Simulation summary

r²SCAN+D3(BJ)-ATM predicts that Au₂HfTi (P4mm) (-1.5% biaxial strain parallel to (001)) has an average DOS within approximately ±0.2 eV of the Fermi level of 0.480 states/eV per atom, an average band velocity magnitude at E_F of 4.693 10⁵ m/s, a total energy per atom referenced to zero strain of 5.005 meV atom⁻¹ and a mean in-plane stress (negative in compression) of -2.947 GPa.
PBEsol+SOC predicts that Al₃AsBP₃ (P3m1) has a calculated smallest direct gap of 0.382 eV.
PET-MAD-S 1.6 (machine-learned potential) predicts that La3AlC (Pm-3m) has a highest phonon frequency at q = 0 for the cell used in the calculation of 427.5 cm-1.
GGA-PBEsol predicts that magnesium phosphide (P3̄m1) has a cell volume per atom of 19 Å³/atom. When Mg3P2 (Pn-3m) is measured, the volume is 20.75 Å³/atom (diffraction).